Compound; Symmetry; Case; Functional; Result; observed
layered LiTiO2; -; -; PBEsol; "cell parameter a 2.876 Å; cell parameter along the c axis 14.81 Å; volumetric mass density 4.077 g/cm³; avg. NN distance rNN 2.053 Å; shortest nearest-neighbor distance 2.038 Å"; LiTiO2 (Fm-3m): density 3.8 g/cm³ (powder, cubic, disordered Li and Ti)
RhSn; P213; -; PBEsol; "cell parameter a 5.137 Å; volumetric mass density 10.86 g/cm³; avg. NN distance rNN 2.689 Å; shortest nearest-neighbor distance 2.689 Å"; a = 5.131 Å (cubic chiral B20 (FeSi type), single crystal, 300 K, single-crystal X-ray diffraction)
rhombohedral BaSrTi2O6; R3m; Zr_Ti defect (site 1 of 2), 1 in every 6 substituted; PBEsol; "cell parameter a 5.627 Å; cell parameter along the c axis 13.80 Å; mean distance between the dopant and its 6 nearest neighbours 2.073 Å; per-atom volume change ΔV/V0 2.235 %"; -
monoclinic ordered Ge0.25Si0.75; Pm; Al_Ge defect (site 1 of 3), 1 in every 6 substituted; PBEsol; "cell parameter a 6.734 Å; b 3.886 Å; cell parameter along the c axis 9.579 Å; mean distance between the dopant and its 4 nearest neighbours 2.430 Å; per-atom volume change ΔV/V0 0.602 %"; -